* orthorhombic GeS in Pnma: PBE0 lattice constant a 10.854 Å, lattice constant b 3.591 Å, lattice constant c 4.505 Å [lab value: a = 10.481, b = 3.646, c = 4.299 Å (diffraction, on the paper's own axes)]
* kyawthuite (BiSbO4) in #15: DFT-HSE06 lattice constant a 12.047 Å, lattice constant b 4.900 Å, lattice constant c 5.541 Å, cell angle β 103.67 degrees [lab value: b = 4.889 Å (powder XRD, on the paper's own axes)]